Calculated properties

formula & space group & system & method & remark & result & expt. \\
\hline
WSiC2 & R3m & - & HSE06 & - & computed E_gap 0.00 eV & - \\
Zr4S2Te5Se & P1 & - & LDA & - & DOS within ~0.4 eV of EF 0.242 states/eV per atom & - \\
Ga2InB2As5 & R3m & under an applied pressure of 1.5 GPa & HSE06 & - & cell volume per atom 19.7 Å3/atom & - \\
SnPd2Ca & R-3m & - & HSE06 & - & DOS within ~0.2 eV of EF 0.423 states/eV per atom; mean magnitude of the group velocity on the Fermi surface 8.119 10⁵ m/s; arithmetic mean of the Voigt and Reuss shear moduli 30.42 GPa; E_VRH 76.42 GPa; elastic stiffness constant C11 157.4 GPa; elastic stiffness constant C12 71.92 GPa & - \\
niobium monoarsenide (NbAs) & I4_1md & - & PBEsol & - & cell volume per atom 17.2 Å3/atom & volume = 17.39 Å³/atom (diffraction) \\
Cd3PbS4 & Cm & biaxial ε∥ = +3%, (100) plane & r2SCAN & without LO-TO splitting & top zone-centre optical mode 296 cm⁻¹ & - \\
MgRb2I4 & I4/mmm & - & HSE06+BSE & - & binding energy Eb of the lowest-energy direct exciton 0.611 eV; energy of the lowest optically active exciton 3.197 eV; RI at 589 nm (incl. excitons) 2.090 & - \\
Sc2MoGa5 & I4mm & - & MS-PBEl & - & DOS within ~0.2 eV of EF 0.412 states/eV per atom & - \\